DFT results

formula  space group  case  theory  remark  result  measured
rhombohedral cesium germanium triiodide  -  -0.5% biaxial strain in the (11-20) plane  HSE06@PBE  -  calculated energy band gap 1.00 eV  unstrained CsGeI3 (R3m): band gap 1.63 eV
A-gadolinia  -  -3% uniaxial strain along [1-100]  SevenNet-0 (machine-learned potential)  without LO-TO splitting  highest phonon wavenumber at q = 0 (without LO–TO splitting) 458 cm-1  unstrained Gd2O3 (Ia-3): highest zone-centre phonon 569 cm⁻¹ (powder, Raman)
WMoS2Se2  P-6m2  -  GFN1-xTB (tight binding)  -  orientationally averaged effective hole mass (harmonic average) 1.050 m0; VRH shear modulus G 29.79 GPa; VRH Young's modulus 75.46 GPa; second-order elastic constant C11 166.6 GPa; second-order elastic constant C12 31.88 GPa  -
orthorhombic Bi2Se3 (bismuth(III) selenide)  #62  +2% biaxial strain in the (100) plane  GFN1-xTB (tight binding)  -  cell volume per atom 25.7 Å³/atom  unstrained Bi2Se3 (Pnma): volume 28.11 Å³/atom (diffraction)
ScMg2Se3F  P-6m2  -3% biaxial strain in the (0001) plane  DFT (PBEsol)  doubtful  static εr 19.0  -
wurtzite aluminum antimonide  -  -1.5% biaxial strain in the (0001) plane  DFT (PBE)  -  effective mass of electrons 0.29 m0  unstrained AlSb (zincblende, F-43m): electron mass 0.39 m_e (X minimum)
VPt3Se8  P2/m  -  DFT (PBE)  doubtful: it includes the strain energy of another functional's geometry  ΔEf -0.39 eV atom⁻¹  -
orthorhombic GaInPAs  #25  -  GW (G0W0@PBEsol)  -  calculated minimum direct band gap 0.946 eV  -
CaMg2Bi2  P-3m1  +0.5% uniaxial strain along [1-100]  DFT (PBE)  -  calculated minimum direct band gap 0.514 eV  -
Pb2Zn5S6Se  R3m  -  SevenNet-l3i5 (machine-learned potential)  -  cell volume per atom 24.1 Å³/atom  -
tetragonal Ga2AlYN4  #82  -  DFT-LDA  -  calculated energy band gap 2.00 eV  -
Zr2GeO6  P-3m1  -  r2SCAN meta-GGA  -  calculated minimum direct band gap 2.774 eV  -